Calculated properties

In experiments on Pd (Fm-3m), the volume is 14.71 Å³/atom (diffraction). When Pd (Fm-3m) is calculated with DFT-PBEsol, the atomic volume is 14.5 Å³ per atom.
When CsPbBr2Cl (P4/mmm) is calculated with r²SCAN+D3(BJ), the atomic volume is 39.5 Å³ per atom.
We ran PBE+D3 on ordered K₀.₅Rb₀.₅Au (#225) and found that its atomic volume is 30.3 Å³ per atom.
When ordered Si₀.₇₅Ge₀.₂₅ (#115) is calculated with Tersoff (force field), the atomic volume is 20.6 Å³ per atom.
When Cs2PbCl6 (Fm-3m) is measured, the volume is 31.39 Å³/atom (diffraction). When vacancy-ordered double perovskite Cs2PbCl6 (Fm-3m) is calculated with DFT-PBE, the atomic volume is 35.4 Å³ per atom.
When ZrSn₃S₈ (#12) is calculated with rev-vdW-DF2, the atomic volume is 23.1 Å³ per atom.
We ran DFT-PBEsol on InAl5 (P2/m) and found that its atomic volume is 17.8 Å³ per atom.
We ran DFT-PBE on PdNiSi₂ (#31) and found that its atomic volume is 13.7 Å³ per atom.
We ran MACE-MPA-0 (machine-learned potential) on ordered W₀.₅Mo₀.₅Si₂ (#12) and found that its atomic volume is 13.5 Å³ per atom.
We ran DFT-PBE on La₂Y₂N₃F₃ (#6) and found that its atomic volume is 17.3 Å³ per atom.
When zinc-blende Si₀.₅Ge₀.₅ is calculated with DFT-PBEsol, the atomic volume is 21.5 Å³ per atom.
When HfSeTe (#156) is calculated with PBE+D3(BJ), the atomic volume is 26.5 Å³ per atom.
Experimentally, C (Fd-3m) has a volume of 5.67 Å³/atom (313 K, diffraction). When diamond (C) is calculated with WC, the atomic volume is 5.8 Å³ per atom.
We ran PET-OMat-S (machine-learned potential) on K2PbP3 (R-3m) and found that its atomic volume is 24.5 Å³ per atom.
When AgMg₂GaSe₄ (#31) is calculated with DFT (r2SCAN), the atomic volume is 25.6 Å³ per atom.
When Nb4Ag3Al6Si3 (Pmm2) is calculated with DFT-PBE, the atomic volume is 16.3 Å³ per atom.
Experiment gives NiFe (P4/mmm) a volume of 11.49 Å³/atom (diffraction). When L10 NiFe is calculated with DFT-PBEsol, the atomic volume is 10.8 Å³ per atom.
When ordered InSb₀.₂₅As₀.₇₅ (#215) is calculated with PET-OMat-S (machine-learned potential), the atomic volume is 31.4 Å³ per atom.
When Y2Ni2Al (Immm) is calculated with AM05, the atomic volume is 18.2 Å³ per atom.
We ran SevenNet-0 (machine-learned potential) on ilmenite-type ZnTiO₃ (#148) and found that its atomic volume is 10.7 Å³ per atom.
When LiTaO3 (R3c) is measured, the volume is 10.56 Å³/atom (diffraction). We ran r²SCAN+D3(BJ) on ilmenite-type LiTaO₃ and found that its atomic volume is 11.0 Å³ per atom.
When AlCu (C2/m) is measured, the volume is 14.03 Å³/atom (diffraction). We ran DFT (r2SCAN) on η2-AlCu and found that its atomic volume is 13.7 Å³ per atom.
Measurements on MgSiO3 (R-3) find a volume of 8.75 Å³/atom (diffraction). We ran SevenNet-0 (machine-learned potential) on MgSiO₃ ilmenite and found that its atomic volume is 9.1 Å³ per atom.
We ran DFT (r2SCAN) on Co₂NiSi₆ (#164) and found that its atomic volume is 12.6 Å³ per atom.
We ran GFN1-xTB (tight binding) on In₂Ga₄P₃As₃ (#8) and found that its atomic volume is 23.8 Å³ per atom.
In the lab, NaF (Fm-3m) shows a volume of 12.44 Å³/atom (303 K, diffraction). We ran DFT-PBEsol on rock-salt NaF and found that its atomic volume is 12.5 Å³ per atom.
In experiments on NaSrAs (P-62m), the volume is 27.04 Å³/atom (diffraction). We ran MACE-MPA-0 (machine-learned potential) on NaSrAs (#189) and found that its atomic volume is 27.4 Å³ per atom.
When Ag4AuCuSn6 (R-3) is calculated with DFT (r2SCAN), the atomic volume is 22.3 Å³ per atom.
We ran DFT-PBE on ordered Hf₀.₆Zr₀.₄N (#12) and found that its atomic volume is 11.9 Å³ per atom.
We ran rev-vdW-DF2 on ordered Sn₀.₅Ge₀.₅Bi₂Se₄ (#8) and found that its atomic volume is 28.0 Å³ per atom.
When TiNiGeV (#31) is calculated with optB88-vdW, the atomic volume is 13.9 Å³ per atom.
Measurements on NaCl (Fm-3m) find a volume of 22.19 Å³/atom (diffraction). When rock-salt NaCl is calculated with DFT-PBEsol, the atomic volume is 22.1 Å³ per atom.